Simulation summary

HSE06 hybrid DFT gives Ge1 Lu3 S2 (P-3m1, trigonal) a formation energy of -1.67 eV per atom.

r2SCAN+D3(BJ)-ATM gives F6 Na2 Zr1 (P-62m, hexagonal) a volume of 11.1 Å³ per atom. Measurements on F6 Na2 Zr1 (P21/c) find a volume of 13.34 Å³/atom (diffraction).

PET-OMat-S (machine-learned potential) predicts that As1 Cd1 Sb1 Sr2 (Cmc2_1, orthorhombic) ((010)-plane biaxial strain: +1.5%) has a volume of 32.7 Å³ per atom.

DFT-LDA gives Ba1 Cd2 Pb3 S6 (C2/m, monoclinic) (remark: doubtful: it includes the strain energy of another functional's geometry) a formation energy of -0.82 eV per atom.

r2SCAN+rVV10 predicts that Cu1 Ni1 Sc1 Zn1 (F-43m, cubic) has a theoretical band gap of 0.00 eV.

HSE06 hybrid DFT gives As1 K1 S2 (P-3m1, trigonal) a volume of 22.9 Å³ per atom.

r2SCAN meta-GGA gives Al2 As4 Sr3 (C2/c, monoclinic) ((100)-plane biaxial strain: +0.75%) a lowest optical phonon at the zone centre (negative if imaginary) of 55.22 cm⁻¹, a mean electronic relative permittivity of 7.975 and a long-wavelength refractive index (mean over directions) of 2.824.

HISS predicts that Ba2 Ca1 S3 (P-3m1, trigonal) has a volume of 29.3 Å³ per atom.

r2SCAN meta-GGA predicts that N1 Nb1 Ta1 (P4/nmm, tetragonal) has a formation energy of -0.83 eV per atom.

r2SCAN meta-GGA predicts that Al2 Os1 Ti1 (F-43m, cubic) has a formation energy of -0.61 eV per atom.

r2SCAN meta-GGA gives NaRhTe2 (R3m) an electron effective mass of 0.22 electron masses.

DFT (PBEsol) predicts that Al1 P1 S2 Te2 (P1, triclinic) has a theoretical band gap of 0.67 eV.

r2SCAN meta-GGA predicts that Nb4Li3 (P6/mmm) has a lowest optical phonon at the zone centre (negative if imaginary) of -128.1 cm⁻¹.

HSE06 hybrid DFT predicts that TiPdGe (P-62m) has a theoretical band gap of 0.00 eV.

DD-RSH-CAM gives Cd1 Se2 Zn1 (R3m, rhombohedral) a theoretical band gap of 1.95 eV. When Cd1 Se2 Zn1 (alloy, F-43m) is measured, the band gap is 2.1 eV (experimental value quoted from Adachi's 2009 compilation).

r2SCAN meta-GGA gives Ag2 Li1 S4 Sb1 (I-4, tetragonal) a volume of 23.3 Å³ per atom.

HISS predicts that Ba1 Mn2 Sb2 Sn2 Sr1 (Amm2, orthorhombic) has a theoretical band gap of 0.00 eV.

r2SCAN meta-GGA gives MgCdSnS3 (P3m1) (+0.5% biaxial strain in the (11-20) plane) an energy relative to the unstrained cell of 0.414 meV/atom and a mean in-plane stress, positive in tension of 0.625 GPa.

DFT-LDA gives Ag1 Cu2 Ni1 (P2/m, monoclinic) a theoretical band gap of 0.00 eV.

GAM predicts that As1 Cd2 O6 Y1 (R3, rhombohedral) (remark: doubtful: it includes the strain energy of another functional's geometry) has a formation energy of -1.53 eV per atom.

r2SCAN meta-GGA gives Br6 Lu1 Rb3 (R-3, rhombohedral) a volume of 40.3 Å³ per atom.

mBJ predicts that Cu1 Li1 Sc2 Se4 (I-42m, tetragonal) has a theoretical smallest direct gap of 1.769 eV.

r2SCAN+D3(BJ) gives 3R-TaSe2 (R3m) (at 4 GPa) a density of states within about 0.2 eV of the Fermi level of 0.740 states/eV per atom and a mean Fermi velocity of 2.945 10⁵ m/s.

AM05 gives LiMg3Ge8 (R-3m) a density of states within about 0.4 eV of the Fermi level of 0.193 states/eV per atom.

r2SCAN meta-GGA predicts that A15 Ta3Si (Pm-3n) has a volume of 16.6 Å³ per atom.

r2SCAN+SOC predicts that Ga1 Na1 S4 Sn1 (I-4, tetragonal) has a hole mass (harmonic mean over directions) of 0.941 m_e.

DFT-LDA predicts that CsAs (Cmcm) (remark: doubtful: the k-mesh, or the interpolation on it, may be too coarse) has a mean Fermi velocity of 3.498 10⁵ m/s.

HSE06+D3(BJ) gives Mo1 S1 Se3 Ti1 (P3m1, trigonal) a volume of 19.1 Å³ per atom.

DFT (PBEsol) gives Cs1 Li2 Rb1 Se2 (P4mm, tetragonal) a volume of 27.0 Å³ per atom.

TM gives Pt4Pd6LiAu (I4/mmm) a density of states within about 0.4 eV of the Fermi level of 1.258 states/eV per atom.

HSE06 hybrid DFT predicts that Bi2 Li3 Tb1 (P-3m1, trigonal) has a theoretical band gap of 0.00 eV.

r2SCAN meta-GGA gives Ag2 Au1 Rb1 S2 (C2/m, monoclinic) ((010)-plane biaxial strain: +1.6%) a static dielectric constant of 8.1.